DFT results

LDA gives In4Se3S (R3m) a volume per atom of 27.4 Å^3/atom.

HSE gives Cs6Au4BrCl (I4/mmm) a volume per atom of 41.0 Å^3/atom.

GFN1-xTB (tight binding) predicts that zinc-blende BeSe (F-43m) (+0.5% biaxial strain in the (001) plane) has a volume per atom of 17.1 Å^3/atom.

r²SCAN+rVV10 predicts that Sc6Ag4AlIn (I4/mmm) has a volume per atom of 20.0 Å^3/atom.

LDA gives RbK2Bi (Fm-3m) a volume per atom of 37.1 Å^3/atom.

rigid-ion Morse (force field) gives Ba2SrO3 (P-3m1) a volume per atom of 19.4 Å^3/atom.

r²SCAN gives KAgSnCl6 (P312) a volume per atom of 30.0 Å^3/atom.

MACE-MPA-0 (machine-learned potential) predicts that CdGeO3 (R-3c) has a volume per atom of 10.8 Å^3/atom. As measured, CdGeO3 (C2/c) has a volume of 13.41 Å³/atom (diffraction).

r²SCAN gives CaBi2O6 (P-31m) (-1% biaxial strain in the (0001) plane) a volume per atom of 14.6 Å^3/atom.

GGA-PBEsol predicts that Zr2Ir3Cd2 (R-3m) has a volume per atom of 18.5 Å^3/atom.

WC predicts that RuPtAgAl (F-43m) has a volume per atom of 14.7 Å^3/atom.

GGA-PBEsol gives ScVO4 (P2/c) a volume per atom of 10.0 Å^3/atom. As measured, ScVO4 (I41/amd) has a volume of 11.72 Å³/atom (diffraction).

SG4 predicts that InAl3P4 (P3m1) has a volume per atom of 21.4 Å^3/atom.

GGA-PBEsol gives MgTlCl3 (Pm-3m) a volume per atom of 23.9 Å^3/atom.

MACE-MPA-0+D3(BJ) (machine-learned potential) gives Sb4SSe3Te2 (R3m) a volume per atom of 27.3 Å^3/atom.

rMS-RPBEl gives ZnHfN2 (P3m1) ([0001] axis strained uniaxially by +3%) a volume per atom of 12.4 Å^3/atom.

HSE predicts that CaCuF6 (R-3) ((0001)-plane biaxial strain: -0.8%) has a volume per atom of 13.8 Å^3/atom.

PET-MAD-S 1.6+D3(BJ) (machine-learned potential) predicts that RbCa2Cl5 (Immm) (at p = 4.5 GPa) has a volume per atom of 23.7 Å^3/atom.

GGA-PBEsol predicts that Ca3ZnN2O (P4/mmm) has a volume per atom of 15.0 Å^3/atom.

GGA-PBEsol predicts that Ti4Si2CN (P-3m1) has a volume per atom of 12.3 Å^3/atom.

r²SCAN gives LiBa2TiO6 (Fm-3m) a volume per atom of 13.5 Å^3/atom.

HSE03 predicts that Ir2Cu2Ag (C2/m) has a volume per atom of 14.0 Å^3/atom.

HSE gives Sr3As2 (P-3m1) (remark: doubtful: it relaxed to a cell whose proportions differ from the given one's by over 8%) a volume per atom of 33.8 Å^3/atom.

HSE12 gives V6WSi (Pm-3) a volume per atom of 13.2 Å^3/atom.